Simulation summary

According to r²SCAN, the Zn-Pd-Ag compound Zn3PdAg in C2/c has a V/N of 15 Å³ per atom.
At the GGA-PBEsol level, chromium phosphide in I41md shows a V/N of 12 Å³ per atom. In experiments on CrP (Pnma), the volume is 12.47 Å³/atom (diffraction).
According to SCAN, MgBeC4 in Cmmm has a V/N of 11 Å³ per atom.
According to GGA-PBEsol, Ga4AlP5 in I-4 has a V/N of 20 Å³ per atom.
According to GGA-PBEsol, lithium thioantimonate in P-43m ((001) biaxial strain, ε = -0.5%) has a V/N of 21 Å³ per atom.
According to HSE12s+SOC, the La-Ni-Al compound LaNi4Al in Cmmm has a V/N of 15 Å³ per atom.
At the GGA-PBEsol level, the cesium indium bromide CsIn3Br4 in Cmmm shows a V/N of 37 Å³ per atom.
At the GGA-PBEsol level, the strontium calcium selenide Sr3CaSe8 in P2 shows a V/N of 27 Å³ per atom.
At the SG4 level, zinc titanium nitride in I-42d shows a V/N of 12 Å³ per atom.
At the r²SCAN level, the cesium tin mercury chloride Cs2SnHgCl6 in R-3 shows a V/N of 32 Å³ per atom.
At the GGA-PBEsol level, Y4AsP2Se in P2/m shows a V/N of 23 Å³ per atom.
According to MACE-MPA-0+D3(BJ) (machine-learned potential), BaSr2NiO4 in C2/c has a V/N of 17 Å³ per atom.
According to r²SCAN, YAgGe2S4 in P2/m has a V/N of 21 Å³ per atom.
According to GGA-PBEsol, Nb6TeSe in Pm-3 has a V/N of 17 Å³ per atom.
According to PET-OMat-S (machine-learned potential), Ga2Al2AsSb3 in P3m1 has a V/N of 29 Å³ per atom.
According to MACE-MPA-0 (machine-learned potential), the strontium barium sulfide Sr4BaS5 in I4/mmm has a V/N of 29 Å³ per atom.
At the r²SCAN level, Cs4AuI2Cl in P2/m shows a V/N of 52 Å³ per atom.
At the HSE06 level, the zinc thallium tin phosphide ZnTl2SnP4 in I-42m shows a V/N of 25 Å³ per atom.
At the r²SCAN+rVV10 level, the Ni-Pt-Al compound Ni5Pt3Al2 in Pm shows a V/N of 12 Å³ per atom.
At the GGA-PBEsol level, Zr2MoSi6 in C222 shows a V/N of 15 Å³ per atom.
At the GGA-PBEsol level, Al4N2PAs in P-42m shows a V/N of 15 Å³ per atom.
According to r²SCAN, ZnCd3Te3Se in R3m has a V/N of 32 Å³ per atom.
At the r²SCAN+rVV10 level, MoTaSnSe6 in P3m1 shows a V/N of 23 Å³ per atom.
At the r²SCAN level, cubic perovskite BaNbO3 in Pm-3m shows a V/N of 14 Å³ per atom. As measured, it has a volume of 13.18 Å³/atom (diffraction).